Calculated properties

Crystal, Space group, Case, Functional, Remark, Result, observed
Ag4Ga3, "Cm, monoclinic", -, r2SCAN, -, density of states within about 0.4 eV of the Fermi level 0.280 states/eV per atom, -
MgZr2As2, P4/mbm, "(101) surface, 12.8 Å film", PBEsol, -, surface energy 1.67 J/m2, -
Ta9Pd25Si2, "C2, monoclinic", long dopant–dopant distance, r2SCAN, -, shortest distance between the two Si atoms 4.773 Å, -
Pb3Zr2TiO9, "P3m1, trigonal", "Li(i)[0] defect, 30-atom simulation cell", r2SCAN, -, net spin moment of the cell 1 μB; largest spin moment on one atom 0.410 μB, -
CuC2N3, "Cmcm, orthorhombic", "F(N) defect (next to 1 C), doped with 4.17% fluorine", r²SCAN+D3(BJ), -, lattice constant b 5.933 Å; mean distance from the doped site to its nearest neighbour 1.558 Å, -
YGe3, "Cmcm, orthorhombic", "(100) slab, 10.0 Å thick film", r2SCAN, -, surface energy 1.26 J/m2, -
WP2, C2/m, "N substituting for P (6-fold site), 1 in 24", r2SCAN, -, lattice constant a 8.431 Å; lattice constant b 3.183 Å; lattice constant c 7.440 Å; mean distance from the doped site to its 6 nearest neighbours 2.410 Å; change in volume per atom -1.644 %, -
SrV2O6, "C2/m, monoclinic", "(110) slab, 6.7 Å thick film", HSE06, "doubtful: the cells may differ in a second way, such as a distortion that only some of them made, so their differences needn't come from the stated change", calculated smallest direct gap 4.216 eV, -
Ta8Ni, "I4/mmm, tetragonal", -, SevenNet-l3i5 (machine-learned potential), -, elastic constant C44 40.82 GPa; Poisson's ratio (Hill average) 0.420; longitudinal speed of sound in a polycrystal 4.113 km/s; transverse speed of sound in a polycrystal 1.531 km/s; elastic Debye temperature 199.0 K, -
BeGeN2, Pna21, "(010) surface, 14.8 Å film", r2SCAN, -, calculated smallest direct gap 3.010 eV, "bulk BeGeN2 (Pmc21): band gap 4.9 eV (powder, diffuse reflectance)"
CuInS2, -, "(010)-oriented slab, thickness ≈ 8 Å, indices referred to the ordered cell", HISS, -, calculated smallest direct gap 2.239 eV, -
SrGeN2, "P2_1/c, monoclinic", -, LDA, doubtful: it includes the strain energy of another functional's geometry, formation energy -0.82 eV/atom, -
Zr2PdGe2, "C2/m, monoclinic", "Si(Ge) defect (next to 1 Ge, 3 Pd and 5 Zr), 1/12 substitution", HSE03, -, density of states within about 0.4 eV of the Fermi level 0.396 states/eV per atom, -
ZnSn4, "Ccce, orthorhombic", -, WC, doubtful: it includes the strain energy of another functional's geometry, formation energy 0.06 eV/atom, -
K4InBr5, "I4/m, tetragonal", -, r2SCAN, -, mean electron effective mass 0.52 m_e, -
KOsOBr4, -, "Ba(K) defect in a sheet, 1/4 substitution", PBEsol, doubtful, work function 6.19 eV, -
Ta2W2C3Si, "C2/m, monoclinic", -, PBEsol, -, lattice constant a 11.29 Å; lattice constant b 3.070 Å; lattice constant c 5.643 Å; density 13.59 g/cm³; mean distance to the nearest neighbour 2.206 Å; β of the conventional cell 97.48 °, -
RhZn, -, "(110)-oriented slab, ~10 Å thick, outermost Rh replaced by Ni", PBEsol, -, work function 4.57 eV, -
Cd2HgZnS4, "I-4, tetragonal", "V(Hg)[0] defect, 32-atom simulation cell", r²SCAN+D4, "doubtful: the moment doesn't fit the electron count, so bands are partly filled on this k-mesh", net spin moment of the cell 1.072 μB; largest spin moment on one atom 0.167 μB, -
MnB4, Pnnm, -, r2SCAN, -, volume 7.2 Å³/atom, MnB4 (C2/m): volume 7.33 Å³/atom (diffraction)
RhCo2Ni, "P4mm, tetragonal", "Rh(Co)[0] defect (next to 8 Co and 4 Ni), 32-atom simulation cell", PBEsol, -, density of states within about 0.4 eV of the Fermi level 1.351 states/eV per atom; spin polarisation near the Fermi level -26.81 %; net spin moment of the cell 34.92 μB; largest spin moment on one atom 1.790 μB, -
Zr2Ru3PdSi3, "Amm2, orthorhombic", "(010) slab, 5.4 Å thick film", r²SCAN+D3(BJ), -, work function 3.83 eV, -
V3Cr3Mn2, "Pmmm, orthorhombic", "v(V)[0] defect (site 3 of 3), 32-atom simulation cell, with respect to the elemental phases", SevenNet-l3i5 (machine-learned potential), -, formation energy 2.75 eV, -
TiGaAl, "I4_1/amd, tetragonal", "Zr(Ti) defect, 1/8 substitution", r2SCAN, -, density of states within about 0.4 eV of the Fermi level 0.402 states/eV per atom, -